| compound | symmetry | system | functional | remark | result | observed |
|---|---|---|---|---|---|---|
| (110) cubic AlP surface | - | 3.9 Å film | HSE06@PBE | - | calculated smallest direct gap 3.229 eV | bulk AlP (F-43m): smallest direct gap 3.62 eV (experimental value from Madelung's handbook) |
| Ti<sub>2</sub>GeSiO<sub>8</sub> | No. 5 | - | rigid-ion Morse (force field) | doubtful | shear modulus (Hill average) 31.04 GPa; Young's modulus (Hill average) 84.80 GPa; highest zone-centre vibration of the computed cell 1050 cm⁻¹; Poisson's ratio (Hill average) 0.366; longitudinal speed of sound in a polycrystal 8.292 km/s; transverse speed of sound in a polycrystal 3.811 km/s | - |
| InVC<sub>2</sub> | No. 160 | - | BLYP | doubtful: it includes the strain energy of another functional's geometry | formation energy 0.5 eV/atom | - |
| Hf<sub>2</sub>ZrTa<sub>3</sub>N<sub>6</sub> | No. 156 | niobium replacing tantalum (site 3 of 3), 16.7% Nb | LDA | - | density of states within about 0.4 eV of the Fermi level 0.305 states/eV per atom | - |
| HfO<sub>2</sub> | No. 137 | under +3% of biaxial strain in the (001) plane | HSE06@PBE | - | calculated widest gap near the Fermi level 6.003 eV; calculated gap between filled and empty levels 6.003 eV | unstrained HfO2 (phase not stated): band gap 5.8 eV (approximate) |
| Pd2SiGe | Pmc21 | (010) surface, 12.3 Å film | r2SCAN | - | surface energy 1.6 J/m2 | - |
| Ag | - | thin (0001)-oriented layer, about 7 Å thick | PBE | - | lattice constant a 2.917 Å; mean distance to the nearest neighbour 2.917 Å; height between the outermost atoms 4.787 Å | - |
| w-AlN | - | - | RPBE | - | volume 11 Å³/atom | volume 10.43 Å³/atom (diffraction) |
| Sn4Ge3C | P-43m | - | PBE | - | density 5.625 g/cm³; mean distance to the nearest neighbour 2.446 Å; lattice constant a 5.925 Å; mean distance from Ge to its 4 nearest neighbours 2.658 Å; mean distance from C to its 4 nearest neighbours 2.319 Å | - |
| (100) LaIrSi<sub>3</sub> surface | No. 107 | 8.5 Å film | BLYP | - | density of states within about 0.2 eV of the Fermi level 0.478 states/eV per atom | - |
| cubic SnTe | - | neutral antisite tellurium on the tin sublattice, 32-atom cell | PBE | - | calculated gap between filled and empty levels 0.000 eV | - |
| (001) B1 ZrN surface | - | 13.8 Å film | MACE-MPA-0 (machine-learned potential) | - | surface energy 1.4 J/m2 | - |